Computed values

In2BiSe (P-3m1), (10-10) surface / r²SCAN+rVV10 / work function: 4.39 eV
V3N2 (vanadium nitride) (Pmn21), (121) face / r2SCAN / surface energy: 2.51 J/m²
layered perovskite Sr2Nb2O7 (Cmc21) / HSE06 / theoretical least direct gap: 4.39 eV; vs measured: band gap 3.87 eV (layered perovskite, powder, UV-vis diffuse reflectance spectroscopy)
LiCuO (lithium copper oxide) (I4/mmm) / r2SCAN / bulk modulus: 80 GPa
Mg2GeSiN4 (I-42m) / HSE06 / theoretical band gap: 3.55 eV
half-Heusler ScAuSn, share: 10 / HSE06 with 10% exact exchange / band gap by HSE06 with 10% exact exchange: 0.21 eV
Ni-Al-Sn compound Ni6AlSn (Fm-3m) / r2SCAN / theoretical band gap: 0.00 eV
ordered MgTe0.2Se0.8 (I-4m2) / r²SCAN+rVV10 / formation energy: -1.35 eV per atom
Ta-Mo compound TaMo (Pm-3m) / r2SCAN / volume: 16.6 Å³ per atom
Ti15VO24 (P1) / r²SCAN+U / volume: 10.8 Å³ per atom
scheelite-type ScVO4 / r2SCAN / formation energy: -3.11 eV per atom
Ti-Nb-Pd compound Ti2NbPd (Fm-3m), (111) face / r2SCAN / work function: 4.21 eV